Computed values

Crystal & Symmetry & measured & Theory & Formation energy [eV atom⁻¹] \\
\hline
In3Si2H2S3 & P2_1/m & - & r²SCAN+rVV10 & -0.39 \\
Ta2O3Cl4 & Pnma & - & r²SCAN & -2.31 \\
TlAgTe & F-43m & TlAgTe (Pnma): formation enthalpy = -62.8 kJ/mol (298 K, EMF) & r²SCAN & -0.18 \\
M-type YTaO4 & - & formation enthalpy = -2067 kJ/mol, or -3.571 eV/atom (powder, 298 K, oxide melt solution calorimetry) & r²SCAN+rVV10 & -3.61 \\